tetragonal BaTiO3 (space group P4mm), +1.5% biaxial strain in the (100) plane; rigid-ion Morse (force field) (remark: doubtful); volume per atom: 13.0 A^3/atom [expt.: unstrained BaTiO3 (P4mm): volume 12.81 Å³/atom (298 K, diffraction)]